DFT results

compound, space group, system, method, remark, result, experiment
Ga2Al2As3Sb, R3m, -, MS2, -, enthalpy of formation -0.4 eV/atom, -
Sr2Ga2Bi, "Cmmm, orthorhombic", +3% biaxial strain in the (001) plane, HSEsol+SOC, -, calculated E_gap 0.0 eV, -
YRhP, "I41md, tetragonal", -, vdW-DF3-opt2, -, enthalpy of formation -1.3 eV/atom, -
GdCoPbSi2, Aem2, -, PBEsol+U+SOC, -, magnetization M 1.4 Bohr magnetons per atom, -
Ni2Co4Al3, "P-3m1, trigonal", on the lattice of Ti2Co4Al3, r²SCAN+rVV10, -, electronic DOS in a window of about ±0.2 eV centered on the Fermi energy 0.614 states/eV per atom; spin polarization ratio near the Fermi energy -46.43 %; highest spin moment of any atom 1.606 μB, -
MgCd3Se2Te2, "P3m1, trigonal", -, GGA-PBEsol, -, C33 71.88 GPa; C44 10.76 GPa; Poisson's ratio from the Hill-averaged bulk and shear moduli 0.365; longitudinal wave speed c_L in a polycrystal 3.457 km s⁻¹; v_t (polycrystal) 1.594 km s⁻¹; θ_D from elastic constants 170.3 K, -
BiGaO2S, "P4mm, tetragonal", -, MACE-MPA-0 (machine-learned potential), -, volume per atom 16 Å^3/atom, -
Sr2Au4AgSn3, P-4m2, -, PBEsol+U, -, electronic DOS in a window of about ±0.2 eV centered on the Fermi energy 0.364 states/eV per atom, -
VW, "R-3m, rhombohedral", -, MS-B86bl, -, calculated E_gap 0.0 eV, -
Mg3HgZnSe5, "R3m, rhombohedral", -, HSE, -, volume per atom 26 Å^3/atom, -
tetragonal BaTiO3, -, +3.6% shear strain between [100] and [001], SevenNet-0 (machine-learned potential), -, total energy per atom referenced to zero strain 3.160 meV/atom; stress in shear 2.592 GPa, -
Sc2AgZn, "Cmcm, orthorhombic", -, PET-OMat-S (machine-learned potential), -, volume per atom 20 Å^3/atom, -
C22H14, "P-1, triclinic", at 0.5 GPa, vdW-DF-C09, doubtful: it relaxed to a cell whose proportions differ from the given one's by over 8%, volume per atom 8 Å^3/atom, "C22H14 (P-1) at ambient pressure: volume 9.68 Å³/atom (293 K, diffraction)"
O2ClF, "Cc, monoclinic", -, LDA, doubtful: it includes the strain energy of another functional's geometry, enthalpy of formation -0.5 eV/atom, -
Ti7Mo6, R-3m, -, GGA-PBEsol, -, volume per atom 16 Å^3/atom, -
wurtzite InP, P63mc, +2.25% shear strain between [0001] and [1-100], optB86b-vdW, -, harmonic mean of the directional hole effective masses 0.136 m_e, "InP (P63mc): hole mass 0.81 m_e (nanostructure, along c, magneto-photoluminescence up to 29 T)"